Ag4CrNi3O8 (space group R-3m)
functional: PBE+U
magnetic moment: 0.38 μB per atom

NaCl-type HgSe, initially in the B1 phase
functional: r²SCAN
volume: 23.6 Å³ per atom
experiment: HgSe (F-43m): volume = 27.98 Å³/atom (diffraction)

MnPd2In (space group I4/mmm)
functional: GGA-PBEsol
formation energy: -0.36 eV per atom

UNI, 2D sheet
functional: HSE
largest spin moment on one atom: 1.934 μB

W2Mo2S5Te3 (space group P3m1, no. 156), -2.4% [11-20] uniaxial strain, lateral dimensions fixed
functional: PBE0-1/3
theoretical smallest direct gap: 2.358 eV

ZrTi4S10 (space group P-3m1, no. 164)
functional: r2SCAN+D3(BJ)
lattice constant a: 3.464 Å
lattice constant c: 28.59 Å
density: 3.372 g/cm³
mean distance to the nearest neighbour: 2.448 Å

K2MgZrSe3S (space group C2/m), C2/m order with 44% unlike pairs
functional: HSE
theoretical band gap: 1.68 eV

thiogallate-type CdAl2Se4, under biaxial strain of +1.6% in the (001) plane
functional: r²SCAN
electron effective mass: 0.21 electron masses

SrAl2ZrO6 (space group R32, no. 155)
functional: rigid-ion Morse (force field)
lowest optical phonon at the zone centre (negative if imaginary): -227.7 cm⁻¹

Rh2Ag3 (space group R-3m, no. 166), pressure: 4 GPa
functional: WC
density of states within about 0.2 eV of the Fermi level: 0.928 states/eV per atom

Cs2PbHfSe4 (space group P2/m, no. 10)
functional: GGA-PBEsol
mean distance from the Cs site to its 6 nearest neighbours: 3.542 Å

CS14 (space group R-3m, no. 166)
functional: HSE06+BSE
binding energy of the lowest direct exciton: 1.802 eV
energy of the lowest bright exciton: 2.805 eV

Ga2Al6N6AsP (space group Cm, no. 8), uniaxially strained by +1% along [100]
functional: MACE-MPA-0 (machine-learned potential)
energy relative to the unstrained cell: 0.697 meV/atom
uniaxial stress, positive in tension: 1.712 GPa

Ga3B4As4Sb3 (space group R3m, no. 160)
functional: HSE
theoretical band gap: 0.00 eV

Ti4AlSiC2 (space group P-6m2, no. 187)
functional: MS-PBEl
density of states within about 0.2 eV of the Fermi level: 0.373 states/eV per atom

Tl8Al (space group I4/mmm, no. 139)
functional: PET-OMat-S (machine-learned potential)
formation energy: 0.07 eV per atom

Sc3PtGaAl2SnGe (space group Ima2, no. 46)
functional: PET-OMat-S (machine-learned potential)
volume: 19.0 Å³ per atom

PdTa2O6 (space group P-421m)
functional: GGA-PBEsol
formation energy: -2.23 eV per atom

VHf3S4Te4 (space group P3m1)
functional: mBEEF
magnetic moment: 0.10 μB per atom

La2Pd4GaAl3 (space group P-4m2, no. 115), uniaxially strained by -2.4% along [001]
functional: r²SCAN
density of states within about 0.2 eV of the Fermi level: 0.573 states/eV per atom
uniaxial stress, positive in tension: -1.333 GPa

Bi2CN2O2 (space group P-3m1)
functional: GGA-PBEsol
lowest optical phonon at the zone centre (negative if imaginary): 64.85 cm⁻¹

CBrAs (space group R3m, no. 160), under biaxial strain of -1.5% in the (0001) plane
functional: TASK
remark: doubtful
electron effective mass: 2.90 electron masses

Al3AuO6 (space group P-1, no. 2)
functional: MACE-MPA-0 (machine-learned potential)
bulk modulus: 166 GPa

Ge2Bi2S5 (space group P-3m1, no. 164), P-3m1 ordered phase, 14% dissimilar pairs
functional: r2SCAN+rVV10
formation energy: -0.32 eV per atom

CaB6 (space group Pm-3m), on the lattice of BaB6
functional: GGA-PBEsol
longitudinal speed of sound in a polycrystal: 9.644 km/s
transverse speed of sound in a polycrystal: 5.722 km/s
elastic Debye temperature: 850.8 K
experiment: unstrained CaB6 (Pm-3m): Debye temperature = 700 K (diffraction, x-ray)

K3AlF6 (space group I4/m, no. 87)
functional: HSE
density: 2.718 g/cm³
mean distance to the nearest neighbour: 2.074 Å
lattice constant a: 6.016 Å
lattice constant c: 8.720 Å
mean distance from the K site to its first shell of neighbours: 2.794 Å

TlPb2F5 (space group I4/mmm, no. 139)
functional: HSE
theoretical band gap: 4.69 eV

Au2ZnGa3 (space group P-4m2, no. 115)
functional: OFR2
remark: doubtful: it includes the strain energy of another functional's geometry
energy relative to the Pn-3m order: 0.436 meV/atom

Ni4CuAgIn6 (space group P2/m, no. 10)
functional: r²SCAN
volume: 18.1 Å³ per atom

1T-TiSe2, pressure: 0.5 GPa
functional: r2SCAN+rVV10
volume: 21.8 Å³ per atom
experiment: TiSe2 (P-3m1) at ambient pressure: volume = 21.60 Å³/atom (diffraction)

Mn2AlB2 MAB phase
functional: GGA-PBEsol
lattice constant a: 2.872 Å
lattice constant b: 11.00 Å
lattice constant c: 2.797 Å
density: 5.958 g/cm³
mean distance to the nearest neighbour: 1.992 Å
experiment: a = 2.921, b = 11.071, c = 2.897 Å (single crystal, 296 K, single-crystal X-ray diffraction, on the paper's own axes)

C30H20 (space group P-1, no. 2), pressure: 2 GPa
functional: HSE06+D3
remark: doubtful: two programs disagree under rVV10
lattice constant b: 10.29 Å